Crystal & Space group & System & Functional & Remark & Result & observed \\
\hline
Cs2SnCl6 & I4/mmm & started as P21/c & PET-MAD-S 1.6 (machine-learned potential) & - & volume 31.9 Å^3/atom & Cs2SnCl6 (Fm-3m): volume 30.78 Å³/atom (diffraction) \\
cubic CeIr₃B & #221 & - & DFT-PBEsol & doubtful & volume 15.0 Å^3/atom & - \\
tetragonal ordered Sn₀.₆₂₅Si₀.₃₇₅ & #115 & sheared by +3.38% between the [110] and [001] axes & DFT (LDA) & - & N(E) within ~0.2 eV of EF 0.114 states/eV per atom & - \\
monoclinic Ag₂CO₃ & #11 & +1% [001] uniaxial strain & GW (G0W0 from HSE06) & - & calculated E_gap 2.84 eV & unstrained Ag2CO3 (monoclinic, P21/m): band gap 2.5 eV \\